First-principles data

chalcopyrite CdGeAs2 (I-42d) / PBEsol / average volume per atom: 25.0 Å³/atom
monoclinic IrPtSi2 (iridium platinum silicide) (P21/m) / MACE-MPA-0 (machine-learned potential) / average volume per atom: 14.9 Å³/atom
tetragonal barium plumbate / PBEsol / average volume per atom: 15.6 Å³/atom [experiment: BaPbO3 (C2/m): volume 15.47 Å³/atom (diffraction)]
tetragonal Al2PAs (P-4m2) / PET-OMAD-S+D3(BJ) (machine-learned potential) / average volume per atom: 21.1 Å³/atom
monoclinic InAl2GaAs3Sb (Cm) / PET-OMAD-S (machine-learned potential) / average volume per atom: 25.6 Å³/atom
cubic CsPbCl3 (Pm-3m) / PBE / average volume per atom: 37.6 Å³/atom [experiment: volume 35.22 Å³/atom (diffraction)]
monoclinic Al2InGaN4 (aluminum indium gallium nitride) (Cm) / r2SCAN / average volume per atom: 11.9 Å³/atom
CdHgZnTe3 (Imm2) / PET-OMat-S (machine-learned potential) / average volume per atom: 34.1 Å³/atom
silicon-III / r2SCAN / average volume per atom: 18.3 Å³/atom [experiment: volume 18.26 Å³/atom (diffraction)]
monoclinic Sn2S3Se (Cm) / r²SCAN+D3(BJ) / average volume per atom: 23.8 Å³/atom
NiB (Cmcm) / LDA / average volume per atom: 7.6 Å³/atom [experiment: volume 8.02 Å³/atom (diffraction)]
TiSnGe4O12 (C2) / revTPSS / average volume per atom: 13.3 Å³/atom
trigonal Sn2GeS3Se3 (P31m) / r²SCAN+D3(BJ)-ATM / average volume per atom: 23.9 Å³/atom
orthorhombic RuNiSnSi (ruthenium nickel tin silicide) (Pmn21) / SevenNet-l3i5 (machine-learned potential) / average volume per atom: 15.8 Å³/atom
tetragonal Pt5Rh3 intermetallic (I4/mmm) / PET-OMAD-S (machine-learned potential) / average volume per atom: 14.4 Å³/atom
monoclinic Al6As5P (Cm) / PET-OMat-S (machine-learned potential) / average volume per atom: 23.1 Å³/atom
monoclinic Cs6InAs3 (cesium indium arsenide) (P21/m) / PBE / average volume per atom: 42.8 Å³/atom [experiment: volume 39.83 Å³/atom (diffraction)]
LuNi2B2C (I4/mmm) / PET-OMat-S (machine-learned potential) / average volume per atom: 10.5 Å³/atom
trigonal Sc3In2GaN6 (scandium indium gallium nitride) (P3m1) / PBEsol / average volume per atom: 14.0 Å³/atom
CuAu-ordered Ga2AsP (P-4m2) / GFN1-xTB (tight binding) / average volume per atom: 23.2 Å³/atom
tetragonal Pb2SnTiO6 (lead tin titanium oxide) (I4/m) / PBE / average volume per atom: 13.2 Å³/atom
monoclinic La4O4SSe (P2/m) / PBEsol / average volume per atom: 19.7 Å³/atom
trigonal Ge2Sb2S5 (P-3m1) / r²SCAN+rVV10 / average volume per atom: 22.1 Å³/atom
monoclinic MnFe5 intermetallic (C2/m) / PBEsol / average volume per atom: 10.8 Å³/atom
bcc molybdenum / PBEsol / average volume per atom: 15.3 Å³/atom [experiment: volume 15.57 Å³/atom (diffraction)]
Cr3Si-type triniobium aluminide / r²SCAN+rVV10 / average volume per atom: 17.5 Å³/atom
tetragonal HfSiO4 (hafnium orthosilicate) (I41/amd) / r2SCAN / average volume per atom: 10.8 Å³/atom [experiment: volume 10.73 Å³/atom (diffraction)]
zinc blende gallium antimonide (F-43m) / PBE+D3(BJ) / average volume per atom: 29.1 Å³/atom
orthorhombic NaLaHf2O6 (sodium lanthanum hafnium oxide) (Imm2) / PBEsol / average volume per atom: 13.0 Å³/atom
orthorhombic Ta2NbC3 (tantalum niobium carbide) (Immm) / PET-MAD-S 1.6 (machine-learned potential) / average volume per atom: 11.2 Å³/atom
zinc blende gallium(III) phosphide (F-43m) / PBEsol+D3 / average volume per atom: 20.3 Å³/atom [experiment: volume 20.24 Å³/atom (diffraction)]
monoclinic SnSi5C6 (Pm) / r2SCAN / average volume per atom: 11.2 Å³/atom